Q: What does r²SCAN give for orthorhombic BaSn2 intermetallic (Imma, No. 74) (remark: without LO-TO splitting)?
A: The highest zone-center phonon frequency is 133 cm-1.

Task: estimate the B3PW91 result for LaWN3 (P21/m).
Answer: calculated smallest direct gap 3.146 eV
Experimentally, LaWN3 (R3c) has a smallest direct gap of 2.2 eV (powder).

Task: estimate the HISS result for body-centered cubic Na ((111)-plane biaxial strain: -0.75%).
Answer: calculated band gap 0.0 eV
Experiment gives unstrained Na (bcc, Im-3m) a band gap of 0 eV (a metal, no gap).

Q: What does r²SCAN give for triclinic CdLi2S2SeSiTe (P1, No. 1)?
A: The volume is 24 Å³/atom.

Task: estimate the BLYP result for HfNi4Au (F-43m).
Answer: density of states within about 0.2 eV of the Fermi level 0.690 states/eV per atom

Q: What does LDA give for monoclinic GaGeInTe3 (C2, No. 5)?
A: The volume is 26 Å³/atom.

Task: estimate the r²SCAN result for Ag3BiTe4 (C2/m).
Answer: density of states within about 0.2 eV of the Fermi level 0.368 states/eV per atom

Task: estimate the HSEsol result for LiGaS2 (I-42d).
Answer: calculated smallest direct gap 4.262 eV and hole mass (harmonic mean over directions) 0.574 m_e
In experiments on LiGaS2 (orthorhombic Pna21), the band gap is 4.15 eV (single crystal, optical absorption).

Task: estimate the r2SCAN+SOC result for orthorhombic TiNb2Al9 intermetallic (Fmmm, No. 69) (under an applied pressure of 10 GPa).
Answer: calculated band gap 0.0 eV

Q: What does r²SCAN give for CuAl5 (P-1)?
A: The density of states within about 0.2 eV of the Fermi level is 0.326 states/eV per atom.

Task: estimate the GGA-PBEsol result for trigonal MgYAu2Zn2 intermetallic (P-3m1, No. 164).
Answer: volume 18 Å³/atom

Q: What does PET-MAD-S 1.6 (machine-learned potential) give for tetragonal ZrIrIn5 intermetallic (P4/mmm, No. 123)?
A: The shear modulus (Hill average) is 31.33 GPa, the Young's modulus (Hill average) is 83.03 GPa, the elastic constant C11 is 128.8 GPa, the elastic constant C12 is 47.46 GPa, the elastic constant C13 is 60.75 GPa and the elastic constant C33 is 116.0 GPa.